According to DFT (PBE), CN2Nb2W in P3m1, #156 has a calculated band gap of 0.00 eV.

At the r2SCAN meta-GGA level, Mo3Ti in P2/m, #10 shows a lowest optical phonon at the zone centre (negative if imaginary) of 188.8 cm⁻¹.

At the DFT (PBEsol) level, 2H-silicon carbide in P63mc, #186 (at 6 GPa) shows a lattice constant a of 3.050 Å, a lattice constant c of 5.003 Å, a density of 3.305 g/cm³, a mean distance to the nearest neighbour of 1.867 Å, a shortest distance from C to its first shell of neighbours of 1.867 Å and a longest distance from C to its first shell of neighbours of 1.880 Å. Experiment gives SiC (2H wurtzite, P63mc) at ambient pressure a density of 3.2 g/cm³ (single crystal, X-ray density, X-ray diffraction). Experiment gives SiC (2H, P63mc) at ambient pressure a = 3.081, c = 5.037 Å (300 K).

According to DFT (PBEsol), diamond-cubic germanium has a density of states within about 0.4 eV of the Fermi level of 0.040 states/eV per atom, a shear modulus (Hill average) of 48.41 GPa, a Young's modulus (Hill average) of 117.4 GPa, an elastic constant C11 of 116.2 GPa, an elastic constant C12 of 44.02 GPa and an elastic constant C44 of 58.91 GPa. As measured, Ge (Fd-3m) has a shear modulus of 54.6 GPa, a Young's modulus of 137.1 GPa (diamond, single crystal, in the (111) plane), a C11 of 128.9 GPa (single crystal, 300 K), a C12 of 48.3 GPa (single crystal, 300 K) and a C44 of 68.3 GPa (single crystal, 300 K).

According to DFT (PBE), ZrHfO4 in I41/a has a calculated smallest direct gap of 4.427 eV.

According to LAK, AgBaFS in P4/nmm, #129 has a volume of 22.1 Å³ per atom.

At the HSE06@PBE level, GaAl2N3 in I-4m2 shows a calculated band gap of 4.55 eV. Measurements on GaAl2N3 (alloy, P63mc) find a band gap of 4.87 eV (film, optical transmittance and reflectance).

According to DFT (PBEsol), AlB2-type tantalum diboride (+5.4% shear strain between [1-100] and [0001]) has a resistivity at 300 K of 10.7 μΩ cm. Experimentally, unstrained TaB2 (hexagonal, P6/mmm) has a resistivity of 37 μΩ cm.

At the DFT (PBEsol) level, rutile-type ruthenium dioxide (+0.5% uniaxial strain along [110]) shows a calculated band gap of 0.00 eV. Experimentally, unstrained RuO2 (rutile, P42/mnm) has a band gap of 0 eV (metallic, no gap).

According to DFT (PBEsol), rhombohedral antimony in R-3m, #166 (at 1.5 GPa) has a volume of 28.9 Å³ per atom. In the lab, Sb (R-3m) at ambient pressure shows a volume of 29.96 Å³/atom (4 K, diffraction).

At the PW91 level, N3NbTiV in I4mm, #107 (remark: doubtful: it includes the strain energy of another functional's geometry) shows an energy of formation of -1.20 eV per atom.

At the DFT (PBE) level, B2 ruthenium aluminide in Pm-3m, #221 (at 10 GPa) shows a density of states within about 0.2 eV of the Fermi level of 0.763 states/eV per atom, a mean Fermi velocity of 5.745 10⁵ m/s, a Drude plasma energy (mean over directions) of 7.981 eV and a resistivity times mean free path, ρλ (mean over directions) of 5.462 10⁻¹⁶ Ω m².

At the r2SCAN meta-GGA level, AsCHfZr in P4/mmm, #123 shows a volume of 16.5 Å³ per atom.

According to DFT (PBEsol), CrB-type CaSi in Cmcm has a density of states within about 0.2 eV of the Fermi level of 0.464 states/eV per atom, a Drude plasma energy (mean over directions) of 3.034 eV and a resistivity times mean free path, ρλ (mean over directions) of 24.00 10⁻¹⁶ Ω m².

At the DFT (PBEsol) level, m-zirconia (at 6 GPa) shows a longest distance from O to its first shell of neighbours of 2.200 Å and a change in volume of -3.975 %.

At the DFT (PBEsol) level, AgAl3 in P4/mmm, #123 shows a density of states within about 0.2 eV of the Fermi level of 0.309 states/eV per atom, a mean Fermi velocity of 11.08 10⁵ m/s, a shear modulus (Hill average) of 43.03 GPa, a Young's modulus (Hill average) of 111.9 GPa, an elastic constant C11 of 167.5 GPa and an elastic constant C12 of 57.54 GPa.